We ran MACE-MPA-0 (machine-learned potential) on CaBiS2Br [#12] and found that its lowest zone-center optical phonon frequency (negative if imaginary) is 33.18 cm-1.
We ran r2SCANh on scheelite-type ScVO4 [I41/a] and found that its calculated largest eigenvalue gap in the neighborhood of the Fermi level is 3.724 eV and its calculated ε(lowest unoccupied) − ε(highest occupied) is 3.724 eV. In experiments on ScVO4 (I41/amd), the optical gap is 3.49 eV (77 K, lowest band of the luminescence excitation spectrum).
When YSc4AlN6 [#12] is calculated with DFT-r2SCAN, the formation energy per atom is -1.89 eV atom⁻¹.
We ran DFT-PBEsol on MgZn4Se5 [#82] and found that its hole effective mass m_h* harmonically averaged over directions is 0.268 m_0, its Voigt–Reuss–Hill shear modulus is 24.77 GPa, its Young's modulus (Voigt–Reuss–Hill average) is 65.46 GPa, its C11 is 87.98 GPa and its C12 is 43.97 GPa.
When WSnS4 [#59] is calculated with rVV10, the formation energy per atom is -0.42 eV atom⁻¹.
When Cl substituting for I in LaFBrI [R3m] (1 in 7) is calculated with HSE06+D3(BJ), the ΔE_sub is -0.66 eV.
When the Y_Hf defect in HfPt2S6 [#148] (1 of 4 replaced) is calculated with HLE17, the calculated largest eigenvalue gap in the neighborhood of the Fermi level is 1.484 eV and the calculated ε(lowest unoccupied) − ε(highest occupied) is 0.000 eV.
We ran DFT-r2SCAN on Sr2Cu3Al6 [P-62m] and found that its formation energy per atom is -0.25 eV atom⁻¹.
When YBiO4 [C2/c] is calculated with DFT-HSE06, the lattice constant a is 7.224 Å, the cell parameter along the b axis is 11.12 Å, the cell length c is 5.214 Å, the crystallographic density D_x is 7.665 g cm⁻³, the average nearest-neighbour interatomic distance is 2.065 Å and the lattice angle β of the conventional cell is 131.5 deg.
When Ca3Mg7Zn2 [#12] is calculated with DFT-PBEsol, the density of states N(E) averaged over approximately E_F ± 0.4 eV is 0.604 states/eV per atom.
When Rh8Al [#139] is calculated with PET-OMAD-S (machine-learned potential), the cell volume per atom is 13.5 Å3/atom.
We ran optB88-vdW on the C_N defect (next to 3 Hf and 3 Mo) in HfZr2MoN4 [#156] (1 of 16 replaced) (remark: doubtful: it includes the strain energy of another functional's geometry) and found that its ΔE_sub is 0.90 eV.
We ran DFT-PBEsol on the As_Se defect in a sheet of Bi2S2Se (1 of 7 replaced) and found that its ΔE_sub is 1.83 eV.
We ran DFT-PBEsol on the P_As defect (site 2 of 2) in In4As3Sb [#121] (1 of 12 replaced) and found that its ΔE_sub is 0.07 eV.
When the Vac_Ni^× defect (next to 1 Ge and 11 Ni) in Ni8Ge [#139] (27-atom simulation cell, Ge-rich chemical potentials) is calculated with DFT-r2SCAN, the formation energy is 1.53 eV.
We ran PET-OMAD-S (machine-learned potential) on the Si_i^× defect in Si5C [#10] (24-atom simulation cell, Si-rich chemical potentials) and found that its formation energy is 1.47 eV.
When ScPt2Zn(10-10) surface [#194] (11.1 Å thick layer) is calculated with DFT-PBEsol, the surface formation energy is 2.06 J m⁻².
We ran DFT-HSE06 on KMgCl3 [P4/mbm] and found that its calculated largest eigenvalue gap in the neighborhood of the Fermi level is 5.923 eV and its calculated ε(lowest unoccupied) − ε(highest occupied) is 5.923 eV.
When Ca6O5F [C2/m] is calculated with DFT-HSE06, the calculated band gap E_g is 0.00 eV.
We ran DFT-HSE06 on the Vac_Ta^× defect in TaNbSi2P2 [#99] (cell size N_atoms = 24) and found that its density of states N(E) averaged over approximately E_F ± 0.4 eV is 0.195 states/eV per atom.
When the Pb_Li defect in lithium manganese(III) oxide (LiMnO2) [#70] (1 of 8 replaced) is calculated with DFT-HSE06, the calculated largest eigenvalue gap in the neighborhood of the Fermi level is 1.957 eV, the calculated ε(lowest unoccupied) − ε(highest occupied) is 1.957 eV and the total spin magnetic moment of the cell is 1 Bohr magnetons.
We ran r2SCAN+SOC on Ti4WCo3 [#123] and found that its density of states N(E) averaged over approximately E_F ± 0.4 eV is 0.968 states/eV per atom.
We ran DFT-PBEsol on MgIr2Sn2(11-20) surface [#164] (8.9 Å thick layer) and found that its WF is 4.38 eV.
When Co2NiCu2(110) surface [#107] (5.2 Å thick layer) is calculated with DFT-HSE06, the WF is 4.34 eV.